Ti2VSi2 (P4/mbm) / GGA-PBEsol / formation energy from the elements -0.77 eV atom⁻¹
Ba5As2OSe (P4/mmm) / r²SCAN / formation energy from the elements -1.87 eV atom⁻¹
SrSbS4 (P-1) / GGA-PBEsol / formation energy from the elements -0.75 eV atom⁻¹
Sr2Ga2Bi (Cmmm) / GGA-PBEsol / formation energy from the elements -0.58 eV atom⁻¹
PbZrN2 (R-3m) / RPA@r²SCAN / formation energy from the elements -0.67 eV atom⁻¹
In4AlSb4As (R3m) / MACE-MPA-0 (machine-learned potential) / formation energy from the elements -0.14 eV atom⁻¹
BaZrSe3 (I4/mcm) / GGA-PBEsol / formation energy from the elements -1.65 eV atom⁻¹
Pb7SiC4 (P3m1) / PET-MAD-S 1.6 (machine-learned potential) / formation energy from the elements 0.83 eV atom⁻¹
r-BS / HSE (remark: doubtful: it includes the strain energy of another functional's geometry) / formation energy from the elements -0.46 eV atom⁻¹
TiCuPtAl (F-43m) / GGA-PBEsol / formation energy from the elements -0.72 eV atom⁻¹
cubic perovskite RbUO3 / GGA-PBEsol / formation energy from the elements -2.86 eV atom⁻¹ [experiment: formation enthalpy = -1521 kJ/mol, or -3.153 eV/atom (298.15 K, solution calorimetry)]
Fe6CGe2 (P-62m) / AM05 (remark: doubtful: it includes the strain energy of another functional's geometry) / formation energy from the elements -0.09 eV atom⁻¹
Pt2PdNi4 (C2/m), spins ferromagnetic / GGA-PBEsol / formation energy from the elements -0.02 eV atom⁻¹
InCuTiCl6 (P312) / GGA-PBEsol / formation energy from the elements -1.17 eV atom⁻¹
BAl3N3Sb (P3m1) / RPA@r²SCAN / formation energy from the elements -0.72 eV atom⁻¹
Nb3Ru4Zn (R-3m) / r²SCAN / formation energy from the elements -0.37 eV atom⁻¹